Simulation summary

* monoclinic Gd₃CuAg₂O₆ (gadolinium copper silver oxide) in C2/m: r²SCAN magnetization M 1.75 μ_B/atom
* chalcopyrite AgGaS2 in I-42d, +3% biaxial strain in the (110) plane, other dimensions held: PBEsol lowest Γ-point phonon frequency excluding acoustic modes (imaginary reported as negative) 40.07 1/cm
* rhombohedral Sn₃S₃Se₂Te in R3: HSE06+D3(BJ) calculated direct band gap 1.449 eV
* cubic Cd-Rh-Sn compound CdRh₂Sn in Fm3̄m: PET-OMAD-S (machine-learned potential) lowest Γ-point phonon frequency excluding acoustic modes (imaginary reported as negative) 144.5 1/cm
* rhombohedral Ca₂PtGaO₆ (calcium platinum gallium oxide) in R3̄, at 8 GPa: HSE06 DOS within ~0.2 eV of E_F 0.269 states/eV per atom
* GaS in Pnnm, +1% uniaxial strain along [100]: PBEsol (remark: without LO-TO splitting) highest phonon wavenumber at q = 0 (without LO–TO splitting) 389 1/cm [expt.: unstrained GaS (layered hexagonal, P63/mmc): highest zone-centre phonon 359 cm⁻¹ (Raman spectroscopy)]
* rhombohedral Ba₃Sb₂O₈ in R3̄m, +2.4% biaxial strain in the (0001) plane: HSE06 cell volume per atom 18.2 Å^3/atom
* tetragonal Rh-Pt-In compound Rh₂PtIn in P4/mmm: r²SCAN electron-phonon resistivity at 300 K 10.5 μΩ·cm
* monoclinic Cs₂HgPbS₄ (cesium mercury lead sulfide) in C2: PET-OMat-S (machine-learned potential) lowest Γ-point phonon frequency excluding acoustic modes (imaginary reported as negative) 30.76 1/cm
* trigonal In₃AlP₂As₂ in P3m1, -4.5% uniaxial strain along [1-100], other dimensions held: HSE06 average nearest-neighbor distance 2.488 Å, min. P–1NN distance 2.417 Å, first-shell P bond distance (max.) 2.547 Å
* rhombohedral B₁₂SiC in R3m: PBEsol bulk modulus B_0 210 GPa
* monoclinic SrSnHgO₂Br₂ in Cm: mTASK (remark: doubtful) hole effective mass m_h* harmonically averaged over directions 1.666 m0
* orthorhombic Fe-Ru-Al compound Fe₃RuAl₈ in Immm: r²SCAN Voigt–Reuss–Hill shear modulus 130.5 GPa, Hill Young's modulus E_H 311.2 GPa, highest Γ-point phonon frequency of the simulation cell 478.9 1/cm, mixing energy relative to RuAl₂ and FeAl₂ in the I4/mmm structure 12.24 meV/atom, Poisson's ratio (Hill) 0.193, aggregate compressional wave velocity V_P 8.085 km/s
* rhombohedral Ba-Au compound BaAu in R3̄m: BEEF-vdW (remark: doubtful) lowest Γ-point phonon frequency excluding acoustic modes (imaginary reported as negative) 34.28 1/cm
* Cs3PS3 in R3m: r²SCAN (remark: doubtful) hole effective mass m_h* harmonically averaged over directions 2.388 m0
* orthorhombic Zr₂Ag₃Ge (zirconium silver germanide) in Pmm2: LDA DOS within ~0.2 eV of E_F 0.383 states/eV per atom
* rhombohedral ScNaTe₂ (scandium sodium telluride) in R3m: B1WC calculated direct band gap 2.157 eV
* CaCu2Ga3 in P6/mmm: GAM cell volume per atom 17.5 Å^3/atom
* Ba3Bi2O5Se in P4/mmm: LAK hole effective mass m_h* harmonically averaged over directions 0.204 m0
* Mg2STe in R3m: HSE06 formation enthalpy -1.22 eV atom⁻¹
* A15 Zr₃Au in Pm3̄n: LDA DOS within ~0.2 eV of E_F 1.063 states/eV per atom
* tetragonal NbNiGe (niobium nickel germanide) in I4/mmm: r2SCAN+rVV10 DOS within ~0.2 eV of E_F 0.680 states/eV per atom
* WH in P63/mmc: r²SCAN calculated energy gap 0.00 eV
* tetragonal Ag-Cu-Sn compound AgCu₂Sn in I4̄m2: PET-OMat-S (machine-learned potential) formation enthalpy 0.07 eV atom⁻¹
* orthorhombic Al₅NAs₄ in Imm2: GFN1-xTB (tight binding) cell volume per atom 19.2 Å^3/atom
* LiPd2H in Fd-3m: PBEsol bulk modulus B_0 84 GPa
* cubic LiK₂AlCl₆ (lithium potassium aluminum chloride) in Fm3̄m: r²SCAN formation enthalpy -2.04 eV atom⁻¹
* Ba4ZnCdAs4 in Cm: PBEsol (remark: without LO-TO splitting) highest phonon wavenumber at q = 0 (without LO–TO splitting) 174 1/cm
* trigonal Mg-Pd-In compound Mg₃Pd₄In₂ in P3̄m1, on the lattice of Mg3Pd4Al2: PBEsol electron-phonon resistivity at 300 K 8.4 μΩ·cm
* monoclinic Sc₃RbCu₂O₆ (scandium rubidium copper oxide) in C2/m: CAM-B3LYP calculated energy gap 7.13 eV
* tetragonal Ca-La-Zn compound CaLa₂Zn in P4/mmm: PBEsol (remark: without LO-TO splitting) highest phonon wavenumber at q = 0 (without LO–TO splitting) 143 1/cm
* MgCd2S2Te in P3m1, at 3 GPa: HSE06 cell volume per atom 26.2 Å^3/atom